Computed values

Compound, Symmetry, Case, measured, Functional, Remark, Result
diantimony trisulfide, P2₁/c, "(010)-plane biaxial strain: +1.6%, cell clamped out of plane", "unstrained Sb2S3 (orthorhombic stibnite, Pnma): band gap 1.7 eV (single crystal, optical absorption)", HSE06+D3(BJ), -, theoretical Eg 2.4 eV
ZrTiSnS₆, P3m1, -, -, r²SCAN+D3(BJ), -, theoretical Eg 0.7 eV
ordered Ga₀.₅Al₀.₅Sb, Pmm2, -, -, DD-r²SCANH, -, theoretical lowest direct bandgap 1.352 eV
Na2NiO2, R-3m, on the lattice of Ag2NiO2, -, HSE06, doubtful: it relaxed to a cell whose proportions differ from the given one's by over 8%, density of states N(E) averaged over approximately EF ± 0.2 eV 0.311 states/eV per atom; electron spin polarization in an energy window around EF 74.06 %; largest atomic spin magnetic moment 1.502 μ_B
Mn5Si, Cmmm, -, -, PBEsol, -, density of states N(E) averaged over approximately EF ± 0.2 eV 1.207 states/eV per atom; electron spin polarization in an energy window around EF 41.78 %; isotropic shear modulus μ (Hill approximation) 91.74 GPa; E_VRH 246.5 GPa; largest atomic spin magnetic moment 2.176 μ_B; νH 0.343
Sc₃AsS₂Se₄, Cm, +1.5% uniaxial deformation along [010], -, HSE06+D3(BJ), -, volume 22 A^3/atom
Cs₂SnCl₄I₂, I4/mmm, -, -, PBEsol+D3(BJ)-ATM, -, theoretical Eg 1.0 eV
ordered GaAs₀.₅Sb₀.₅, P3m1, +2.4% uniaxial deformation along [112̄0], -, LDA, -, E_strained − E_unstrained 4.061 meV atom⁻¹; uniaxial tensile stress (negative in compression) 2.206 GPa